PBE+D3(BJ) gives TiPS3 (No. 148) (keeping the TiPSe3 lattice) a calculated E_gap of 0.00 eV. DFT-LDA predicts that HfZrSi2O8 (No. 119) (+3% biaxial (001) strain at constant perpendicular cell length) has a calculated direct band gap of 4.804 eV. DFT (PBE) gives LaYCo4P4 (No. 12) a lattice parameter a of 10.42 Å, a length of lattice vector b of 3.900 Å, a c-axis lattice parameter of 7.805 Å, a density ρ of 6.632 g/cm3, a nearest-neighbor distance averaged over all atoms of 2.394 Å and a β (conventional cell) of 112.0 degrees. TPSS predicts that CuO (No. 131) ((100) biaxial strain, ε = +3%) has an electronic DOS in a window of about ±0.2 eV centered on the Fermi energy of 0.555 states/eV per atom and an avg. Fermi velocity vF of 3.002 10⁵ m/s. WC predicts that Ge2ZrHfO6 (Amm2) has a calculated E_gap of 2.42 eV. DFT (PBEsol) gives CaMgMn2Bi4 (No. 25) (at a pressure of 4 GPa) a mean atomic volume of 23.0 Å^3/atom. SevenNet-l3i5 (machine-learned potential) predicts that Ta4GeAlC2 (No. 187) has an elastic tensor component C44 of 85.28 GPa. DFT (PBE) predicts that Ta2O5 (No. 65) has a lowest zone-centre optic mode frequency (negative when imaginary) of -27.47 cm⁻¹, an average high-frequency dielectric constant of 5.435 and a long-wavelength index of refraction (isotropic average) of 2.331. Measurements on Ta2O5 (phase not stated) find an electronic permittivity of 4.84 (refractive index squared) and a refractive index of 2.24 (single crystal, at 514.5 nm). DFT (PBEsol) predicts that SnSi5C6 (No. 156) (+3% strain applied along the [0001] axis) has a mean atomic volume of 11.5 Å^3/atom. DFT (PBE) gives Ag6AlBi (Pmm2) (+0.75% uniaxial strain along [010]) a longest Al bond length in the first coordination shell of 3.293 Å. rev-vdW-DF2 predicts that CsScCl4 (No. 137) has a calculated E_gap of 4.57 eV. DFT (PBEsol) predicts that Ge3Si (P-6m2) has a formation energy of 0.03 eV/atom. PET-OMat-S (machine-learned potential) predicts that Li6NBi (No. 187) has a lowest zone-centre optic mode frequency (negative when imaginary) of -218.2 cm⁻¹. DFT (PBE) predicts that Ta2TiVC4 (No. 12) has an electronic DOS in a window of about ±0.2 eV centered on the Fermi energy of 0.425 states/eV per atom. DFT (PBEsol) predicts that BaCd4La (No. 216) has a density ρ of 7.602 g/cm3, a nearest-neighbor distance averaged over all atoms of 3.200 Å, a lattice parameter a of 8.592 Å and a mean distance between the cadmium site and the 6 closest atoms of 3.038 Å. DFT (PBE) gives GaAlO3 (No. 8) ((100) biaxial strain, ε = +1%) a longest O bond length in the first coordination shell of 2.132 Å and a strain perpendicular to the (100) plane of -1.114 %. SevenNet-l3i5 (machine-learned potential) predicts that Mg3ZnO4 (No. 74) has a formation energy of -2.35 eV/atom. r2SCAN meta-GGA predicts that chalcopyrite CdGeAs2 (I-42d) (+0.75% biaxial strain in the (001) plane) has a mean atomic volume of 25.5 Å^3/atom. PBE+D3(BJ) gives RbAgF3 (No. 221) (relaxed from Pm-3m) (remark: doubtful: it includes the strain energy of another functional's geometry) a formation energy of -1.88 eV/atom. DFT (PBEsol) predicts that Be12Co (No. 139) ((001) biaxial strain, ε = -1%) has a lattice parameter a of 7.057 Å, a c-axis lattice parameter of 4.077 Å, a density ρ of 2.733 g/cm3, a nearest-neighbor distance averaged over all atoms of 2.105 Å, a shortest center-to-vertex distance in the Be coordination polyhedron of 2.038 Å and a longest Be bond length in the first coordination shell of 2.564 Å. As measured, unstrained Be12Co (I4/mmm) has a density of 2.493 g/cm³ (X-ray density). As measured, unstrained Be12Co (ThMn12 type, I4/mmm) has a = 7.237, c = 4.249 Å. GFN1-xTB (tight binding) predicts that an ultrathin sheet of NbMoS3Se (uniaxially strained by +1.5% along a shortest lattice vector) has an electronic DOS in a window of about ±0.2 eV centered on the Fermi energy of 0.834 states/eV per atom, an elastic strain energy of 1.539 meV/atom and a 2D uniaxial stress σ (positive in tension) of 0.925 N/m. PET-OMAD-S (machine-learned potential) gives InGa3Al2N6 (Cm) a lowest zone-centre optic mode frequency (negative when imaginary) of 94.65 cm⁻¹. PET-OMat-S (machine-learned potential) predicts that cuprite Cu2O (+3% strain along the [111] axis, no transverse cell relaxation) (remark: without LO-TO splitting) has an ω_max(Γ) of 601 cm⁻¹. Experiment gives unstrained Cu2O (cuprite, Pn-3m) a highest zone-centre phonon of 605 cm⁻¹ (single crystal, infrared reflectance with Kramers-Kronig transformation). SCAN predicts that Pb2SnHfO6 (No. 99) has a CBM effective mass of 0.34 m_0.